Simulation summary

Task: estimate the DFT (r2SCAN) result for the (001) surface plane of AgNb$_{3}$ (space group P4/nmm, no. 129).
Answer: work function 4.2 eV

Q: What does r²SCAN+rVV10 give for Cs$_{2}$HgSe$_{4}$Sn (space group P4$_{2}$/mcm, no. 132)?
A: The volume is 33 Å³ per atom.

Task: estimate the DFT (r2SCAN) result for BHP (space group P6$_{3}$mc, no. 186).
Answer: net moment 0.0 μB per atom

Q: What does DFT (r2SCAN) give for pyrochlore-type tungsten trioxide?
A: The volume is 17 Å³ per atom.
Experimentally, WO3 (P21/c) has a volume of 13.22 Å³/atom (diffraction).

Task: estimate the r²SCAN, against HSE06's band edges result for an interstitial H atom in BeCu$_{2}$SiTe$_{4}$ (space group I-42m, no. 121).
Answer: defect's donor level, below the conduction-band bottom 0.63 eV, defect's deepest level, from the nearer band edge 0.18 eV, defect's acceptor level, above the valence-band top 0.18 eV and formation energy of interstitial H⁺ at the valence-band top 1.64 eV

Task: estimate the DFT (r2SCAN) result for MgNa$_{2}$Sn (space group P6$_{3}$/mmc, no. 194).
Answer: shear modulus 21 GPa and Young's modulus 50 GPa

Task: estimate the an optimally tuned hybrid with spin-orbit coupling result for CsCuSSe$_{2}$Zr (space group Cmcm, no. 63).
Answer: theoretical band gap 1.5 eV

Q: What does DFT (r2SCAN) give for the (001) surface plane of As$_{2}$Mo$_{5}$Si (space group I4/mcm, no. 140)?
A: The work function is 4.4 eV.

Task: estimate the DFT (r2SCAN) result for Ti4Au5C3 (space group P63/mmc).
Answer: shear modulus 68 GPa and Young's modulus 181 GPa

Task: estimate the DFT (r2SCAN) result for the (0001) surface plane of Ag$_{6}$CV$_{2}$ (space group R-3m, no. 166).
Answer: surface energy 0.9 J/m²

Q: What does r²SCAN+rVV10 give for the (01-12) surface of Mg2SI2 (space group P-3m1)?
A: The surface energy is 0.2 J/m².

Q: What does r²SCAN+rVV10 give for Sr5Ir4As4Br2F4 (space group I4mm)?
A: The density is 7.79 g/cm³, the energy above competing phases is 84 meV/atom, the cohesive energy is 5.15 eV/atom and the states at Fermi level is 0.20 per eV per atom.

Task: estimate the DFT (r2SCAN) result for La$_{2}$Zr$_{2}$O$_{7}$ (lanthanum zirconate) (space group Fd-3m, no. 227).
Answer: density 6.01 g/cm³, energy above competing phases -56 meV/atom and cohesive energy 7.35 eV/atom
In experiments on it, the density is 6.05 g/cm³.

Q: What does the study of doping limits (r²SCAN+rVV10, against HSE06's band edges) give for HfO$_{4}$Pb (space group Cmmm, no. 65)?
A: The n-type doping limit below the conduction-band bottom is -0.54 eV.

Q: What does r²SCAN+rVV10 give for Na3Li3Sb2 (space group P-4m2)?
A: The density is 3.28 g/cm³, the energy above competing phases is 22 meV/atom and the cohesive energy is 2.37 eV/atom.

Task: estimate the DFT (r2SCAN) result for C$_{3}$MoReRh$_{2}$Ti$_{2}$ (space group R3m, no. 160).
Answer: net moment 0.0 μB per atom